DFT results

PdPt3Sn2Y2 (space group P3m1, #156), cell parameters taken from Y2Pt3PdGa2
functional: N12
average DOS within approximately ±0.2 eV of the Fermi level: 0.420 states/eV per atom

TaNb2WC4 (space group R-3m), R-3m order with 20% unlike pairs
functional: OFR2
theoretical bandgap energy: 0.00 eV

PtS6Sn2 (space group C2/m, #12), biaxially strained by -1% in the (001) plane
functional: r2SCAN+D3(BJ)
volume: 21.4 Å³ per atom

IrMnNiV (space group Pmmm, #47)
functional: PET-OMat-S (machine-learned potential)
formation energy from the elements: -0.34 eV atom⁻¹

AlAsIn2P2 (space group P3m1, #156)
functional: HSE06
theoretical minimum direct band gap: 1.402 eV
hole effective mass (harmonic mean over directions): 0.229 m_0

CoF6Pt (space group P-31c, #163)
functional: r2SCAN
volume: 11.9 Å³ per atom
experimental value: CoF6Pt (R-3): volume 12.46 Å³/atom (diffraction)

ordered Ta3Te1.5S0.5 (space group Amm2, #38), 6 GPa
functional: rev-vdW-DF2
volume: 19.9 Å³ per atom

As2AuK5 (space group R-3m, #166)
functional: revM11
theoretical minimum direct band gap: 5.618 eV

3R-MoSe2 (space group R3m, #160), +1% strain applied along the [0001] axis
functional: rev-vdW-DF2
electron band mass: 0.60 m_0
experimental value: MoSe2 (1H monolayer, P63/mmc): electron mass 0.8 m_e (monolayer, temperature dependence of Shubnikov-de Haas oscillation amplitude)

PtSe2Te2V (space group Cm, #8), FM configuration
functional: HSE06+D3(BJ)
magnetic moment: 0.17 μB/atom

AsCuGe2HgP3 (space group P1, #1)
functional: PET-OMat-S (machine-learned potential)
minimum optical phonon frequency ω_min at the Γ point (imaginary modes negative): 54.02 cm⁻¹

Cr7Ge (space group Pm-3), +2% biaxial strain in the (111) plane, other dimensions held
functional: PET-OMat-S (machine-learned potential)
energy difference ΔE with respect to the unstrained lattice: 13.55 meV per atom
mean in-plane stress σ∥ (positive = tensile): 8.750 GPa

Al2MgS4 (space group R-3m, #166)
functional: r2SCAN+rVV10
hole effective mass (harmonic mean over directions): 0.956 m_0

AuNiSn8 (space group C222, #21), biaxially strained by -2% in the (001) plane
functional: r2SCAN
unit-cell parameter a: 6.315 angstrom
unit cell dimension b: 11.33 angstrom
c-axis lattice parameter: 6.543 angstrom
mass density: 8.553 g/cm3
mean nearest-neighbour distance: 2.712 angstrom
minimum first-shell distance around Sn: 2.673 angstrom

Hg2MgSTe2 (space group I-4m2, #119), biaxially strained by -0.5% in the (110) plane
functional: PET-OMat-S (machine-learned potential)
energy difference ΔE with respect to the unstrained lattice: 0.170 meV per atom
mean in-plane stress σ∥ (positive = tensile): -0.168 GPa

BaSrYFeO6 (space group F-43m)
functional: MACE-MPA-0 (machine-learned potential)
VRH shear modulus G: 51.69 GPa
polycrystalline Young's modulus (Hill): 134.1 GPa
C11: 186.3 GPa
C12: 72.16 GPa
C44: 48.38 GPa
polycrystalline Poisson's ratio ν (Hill average): 0.297

anosovite-type N5Ta3, -1.5% strain applied along the [001] axis
functional: PBEsol
remark: doubtful
hole effective mass (harmonic mean over directions): 0.456 m_0

ClHNa2 (space group P4/mmm, #123)
functional: PET-MAD-S 1.6+D3(BJ) (machine-learned potential)
formation energy from the elements: -1.17 eV atom⁻¹

Fe3Ni2Y (space group P6/mmm, #191)
functional: PET-OMat-S (machine-learned potential)
formation energy from the elements: -0.15 eV atom⁻¹

S5Ti (space group Cmcm, #63)
functional: rev-vdW-DF2
formation energy from the elements: -0.76 eV atom⁻¹

Al4NbRu5 (space group P4/mmm, #123), 1.5 GPa
functional: r2SCAN
volume: 13.8 Å³ per atom

Cs2SiCl5Br (space group I4mm)
functional: r2SCAN+D3(BJ)
remark: doubtful
hole effective mass (harmonic mean over directions): 1.649 m_0

Fe3Si4 (space group C2/m, #12), ferromagnetic order
functional: BEEF-vdW
remark: doubtful
formation energy from the elements: -0.16 eV atom⁻¹

BCl5GeH3PSi (space group P2_1/m, #11), 1 GPa
functional: r2SCAN+D3(BJ)
volume: 21.5 Å³ per atom

AuCl3Co (space group Cmc2_1, #36)
functional: TASK
largest atomic spin magnetic moment: 2.596 μB

BiCr2Te6 (space group P-31m, #162)
functional: PBEsol+DMFT
largest screened d-shell local moment in the paramagnetic phase: 3.097 μB
maximum instantaneous local moment of a d shell: 3.376 μB

chalcopyrite AgInS2 (space group I-42d, #122), -1.5% strain along the [110] axis, no transverse cell relaxation
functional: PBEsol
remark: doubtful: the gap is so narrow that the bands may be inverted
hole effective mass (harmonic mean over directions): 0.151 m_0

CGaTaZr (space group P3m1, #156)
functional: HSE06
average DOS within approximately ±0.4 eV of the Fermi level: 0.254 states/eV per atom

Ga2SnSi3O11 (space group P1), on the lattice of Al2SnSi3O11
functional: rev-vdW-DF2
electron band mass: 0.58 m_0

GeNiZr (space group Pnma, #62), +1% strain applied along the [010] axis
functional: PBEsol
volume: 15.3 Å³ per atom

wurtz-stannite Cu2MgS4Si, ε_biax = +1% in the (001) plane, all other strains zero
functional: r2SCAN0
theoretical bandgap energy: 3.99 eV
experimental value: unstrained Cu2MgS4Si (Pmn21): optical gap 3.2 eV (at an unstated temperature, by diffuse reflectance)

Al3Ge2Lu3Ni (space group P-62m, #189)
functional: PBEsol+DMFT
largest screened d-shell local moment in the paramagnetic phase: 0.069 μB
maximum instantaneous local moment of a d shell: 1.000 μB
quasiparticle mass enhancement: 1.050